| formula | symmetry | system | experimental value | functional | remark | result |
|---|---|---|---|---|---|---|
| ordered Ga0.5Al0.5As0.5Sb0.5 | #160 | +2.4% biaxial strain in the (0001) plane | - | GGA-PBEsol | - | cell length a 4.289 Å; c 20.27 Å; mass density 4.526 g/cc; mean NN distance 2.537 Å; shortest Ga–neighbor distance in the first coordination shell 2.579 Å; longest Ga bond length in the first coordination shell 2.650 Å |
| Pb3S2Se | #157 | - | - | GGA-PBEsol | - | average electron effective mass 0.27 m_0 |
| Y2CoGa8 | #123 | -1% uniaxial strain along [001] | - | GGA-PBE | - | average transverse strain 0.258 % |
| ordered MoS0.5Se1.5 | - | 2D form, +2% uniaxial strain in its plane, at right angles to a shortest lattice vector | - | GGA-PBEsol | - | E_strain 4.002 meV/atom; uniaxial stress as force per unit width (positive for tension) 2.216 N/m |
| Au3Mg | #221 | - | - | SCAN | - | formation energy from the elements -0.48 eV atom⁻¹ |
| Si2GeN4 | #11 | +1.2% biaxial strain in the (100) plane | - | LDA | - | calculated E_g 3.49 eV |
| Sn3P4 | #176 | - | - | PET-MAD-S 1.6 (machine-learned potential) | - | mean atomic volume 29.7 Å3/atom |
| BaPd2P2 | #139 | started as C2/m | - | rev-vdW-DF2 | - | mean atomic volume 19.7 Å3/atom |
| La2CuAl | #123 | -0.5% uniaxial strain along [001] | - | PET-OMAD-S (machine-learned potential) | doubtful: it relaxed to a cell whose proportions differ from the given one's by over 8% | E_strain 0.036 meV/atom; σ_uniaxial (tensile > 0) -0.119 GPa |
| cubic ScN | - | on the lattice of HfN | unstrained ScN (Fm-3m): band gap = 0.9 eV | AM05 | - | calculated E_g 0.00 eV |
| ordered Cd0.5Zn0.5S0.5Se0.5 | #156 | - | - | PET-MAD-S 1.6+D3(BJ) (machine-learned potential) | - | formation energy from the elements -0.81 eV atom⁻¹ |
| anti-NiAs-type NbN | - | +1% biaxial strain in the (0001) plane | - | PET-OMat-S (machine-learned potential) | - | minimum optical phonon frequency ω_min at the Γ point (imaginary modes negative) 174.5 cm^-1 |
| NaAg4Sn2 | #166 | - | - | r2SCAN+rVV10 | - | average DOS within approximately ±0.2 eV of the Fermi level 0.374 states/eV per atom |
| HfNiGe | #216 | - | - | LAK | - | formation energy from the elements -0.69 eV atom⁻¹ |
| CaCdAsBr | P-6m2 | on the lattice of CaCdAsCl | - | GGA-PBE | - | calculated E_g 0.00 eV |
| PbCaTi2O6 | P4/mmm | at 8 GPa | - | GGA-PBEsol | - | cell length a 3.835 Å; c 7.677 Å; mass density 6.457 g/cc; mean NN distance 2.064 Å; mean distance d_avg of the 12 nearest atoms from the Pb site 2.753 Å |
| B1 ScP | - | - | volume = 18.74 Å³/atom (diffraction) | LAK | - | mean atomic volume 19.3 Å3/atom |
| Li5AgCl6 | #164 | -4.5% uniaxial strain along [1-100], other dimensions held | - | GGA-PBE | - | calculated E_g 3.38 eV |
| LaAgO2 | #166 | on the lattice of LuAgO2 | - | GGA-PBE | - | calculated E_g 2.62 eV |
| HfTi3O8 | C2/m | +4.5% biaxial strain in the (100) plane | - | MACE-MPA-0+D3(BJ) (machine-learned potential) | - | E_strain 41.35 meV/atom; mean in-plane stress (negative in compression) 13.41 GPa |
| TlY2CuS4 | #63 | - | - | r2SCAN+rVV10 | - | average electron effective mass 0.61 m_0 |
| Ga3BP4 | #160 | - | - | GGA-PBE | - | mean atomic volume 18.5 Å3/atom |
| AuCu3-type LaSn3 | - | - | - | GGA-PBE | doubtful | average DOS within approximately ±0.2 eV of the Fermi level 0.609 states/eV per atom |
| Hg2Zn3S4Se | R3m | - | - | WC | doubtful: it includes the strain energy of another functional's geometry | formation energy from the elements -0.49 eV atom⁻¹ |